Within PET-OMat-S+D3(BJ) (machine-learned potential), Ag1 P1 S4 Zn1 [I-4] (remark: without LO-TO splitting) is found to have a highest phonon wavenumber at q = 0 (without LO–TO splitting) of 523 cm-1.
Within DFT-r2SCAN, C1 N3 Nb4 [P4/mmm] (remark: without LO-TO splitting) is found to have a highest phonon wavenumber at q = 0 (without LO–TO splitting) of 602 cm-1.
Within DFT-PBEsol, Mo2CSi [Pmm2] (remark: without LO-TO splitting) is found to have a highest phonon wavenumber at q = 0 (without LO–TO splitting) of 567 cm-1.
Within PET-MAD-S 1.6 (machine-learned potential), WSiC2 [P3m1] (remark: without LO-TO splitting) is found to have a highest phonon wavenumber at q = 0 (without LO–TO splitting) of 831 cm-1.
Experimentally, ZnSe (F-43m) has a highest zone-centre phonon of 205 cm⁻¹ (zinc blende, powder, 300 K, Raman scattering). Within DFT (LDA), zinc-blende ZnSe [F-43m] (remark: without LO-TO splitting) is found to have a highest phonon wavenumber at q = 0 (without LO–TO splitting) of 219 cm-1.
In experiments on NaYS2 (R-3m), the highest zone-centre phonon is 279 cm⁻¹ (powder, Raman). Within PET-OMAD-S (machine-learned potential), NaYS2 [R-3m] (remark: without LO-TO splitting) is found to have a highest phonon wavenumber at q = 0 (without LO–TO splitting) of 273 cm-1.
Within DFT-PBEsol, Mg1 O2 Zn1 [R-3m] (-1.5% equibiaxial strain in (11-20)) (remark: without LO-TO splitting) is found to have a highest phonon wavenumber at q = 0 (without LO–TO splitting) of 548 cm-1.
Within MACE-MPA-0 (machine-learned potential), VTaO4 [I-4m2] (remark: without LO-TO splitting) is found to have a highest phonon wavenumber at q = 0 (without LO–TO splitting) of 546 cm-1.
Within DFT-r2SCAN, L12 Pt3Ag [Pm-3m] (remark: without LO-TO splitting) is found to have a highest phonon wavenumber at q = 0 (without LO–TO splitting) of 198 cm-1.
In experiments on BAs (F-43m), the highest zone-centre phonon is 698 cm⁻¹ (zinc blende, single crystal, 294 K, Raman spectroscopy). zinc-blende boron arsenide was studied in PET-OMAD-S (machine-learned potential) (remark: without LO-TO splitting), where its highest phonon wavenumber at q = 0 (without LO–TO splitting) equals 688 cm-1.
Ca1 S1 Te4 [Cmcm] was studied in DFT-PBEsol (remark: without LO-TO splitting), where its highest phonon wavenumber at q = 0 (without LO–TO splitting) equals 264 cm-1.
Within DFT-PBEsol, thallium antimony telluride (TlSbTe2) [R-3m] (remark: without LO-TO splitting) is found to have a highest phonon wavenumber at q = 0 (without LO–TO splitting) of 134 cm-1.
C1 Mo2 N2 Nb1 [P-6m2] was studied in DFT-r2SCAN (remark: without LO-TO splitting), where its highest phonon wavenumber at q = 0 (without LO–TO splitting) equals 673 cm-1.
In the lab, unstrained ZnS (F-43m) shows a highest zone-centre phonon of 277 cm⁻¹ (Raman scattering at room temperature). 2H-zinc sulphide (ε_[0001] = +1%, uniaxial) was studied in PW91 (remark: without LO-TO splitting), where its highest phonon wavenumber at q = 0 (without LO–TO splitting) equals 322 cm-1.
Measurements on unstrained Sn (β-Sn, I41/amd) find a highest zone-centre phonon of 132.5 cm⁻¹ (Γ5 mode, neutron scattering). β-Sn [I41/amd] (+2.4% biaxial strain in the (001) plane) was studied in PET-OMAD-S (machine-learned potential) (remark: without LO-TO splitting), where its highest phonon wavenumber at q = 0 (without LO–TO splitting) equals 112 cm-1.
AlB2-type scandium diboride [P6/mmm] (+0.8% equibiaxial strain in (10-10)) was studied in DFT-PBEsol (remark: without LO-TO splitting), where its highest phonon wavenumber at q = 0 (without LO–TO splitting) equals 770 cm-1.
Within DFT-PBEsol, C1 Ge1 Li2 [P63/mmc] (remark: without LO-TO splitting) is found to have a highest phonon wavenumber at q = 0 (without LO–TO splitting) of 603 cm-1.
C2 Ta3 V1 [P3m1] was studied in PET-MAD-S 1.6 (machine-learned potential) (remark: without LO-TO splitting), where its highest phonon wavenumber at q = 0 (without LO–TO splitting) equals 628 cm-1.
Within DFT-PBEsol, zinc-blende beryllium sulphide [F-43m] (remark: without LO-TO splitting) is found to have a highest phonon wavenumber at q = 0 (without LO–TO splitting) of 577 cm-1.
Measurements on AgInO2 (3-layer polytype, R-3m) at ambient pressure find a highest zone-centre phonon of 614 cm⁻¹ (powder, Raman). delafossite silver indium oxide (at 20 gigapascals) was studied in DFT-PBEsol (remark: without LO-TO splitting), where its highest phonon wavenumber at q = 0 (without LO–TO splitting) equals 709 cm-1.
KH [Fm-3m] was studied in DFT-PBEsol (remark: without LO-TO splitting), where its highest phonon wavenumber at q = 0 (without LO–TO splitting) equals 481 cm-1.
Experiment gives AlN (F-43m) a highest zone-centre phonon of 646 cm⁻¹ (film, infrared spectroscopic ellipsometry). Within DFT-PBEsol, aluminum nitride (AlN) (at 5 gigapascals) (remark: without LO-TO splitting) is found to have a highest phonon wavenumber at q = 0 (without LO–TO splitting) of 734 cm-1.
As measured, BP (zinc blende, F-43m) at ambient pressure has a highest zone-centre phonon of 794 cm⁻¹ (300 K, Raman scattering). Within DFT-PBE, zinc-blende boron phosphide [F-43m] (at 20 gigapascals) (remark: without LO-TO splitting) is found to have a highest phonon wavenumber at q = 0 (without LO–TO splitting) of 885 cm-1.
Al3 Ir1 Ni1 Pt1 [P4mm] was studied in DFT-PBEsol (remark: without LO-TO splitting), where its highest phonon wavenumber at q = 0 (without LO–TO splitting) equals 403 cm-1.